Simulation summary

Calculations on SnGeO4 in Cmmm, #65 (-3% uniaxial deformation along [001]) with DFT (PBEsol) yield a mean atomic volume of 10.7 Å3/atom.
With DFT (PBEsol), we obtain for alpha-lithium metagallate a mean atomic volume of 8.9 Å3/atom. When LiGaO2 (Pna21) is measured, the volume is 10.75 Å³/atom (diffraction).
With PET-OMAD-S (machine-learned potential), we obtain for LaSO in Cmce, #64 (biaxial ε∥ = -1.5%, (001) plane) a mean atomic volume of 18.9 Å3/atom. Experiment gives unstrained LaSO (Cmce) a volume of 19.43 Å³/atom (diffraction).
Calculations on TiO2 (titanium(IV) oxide) in P42/nmc, #137 with r2SCAN meta-GGA yield a mean atomic volume of 9.8 Å3/atom. In experiments on TiO2 (P42/mnm), the volume is 10.41 Å³/atom (diffraction).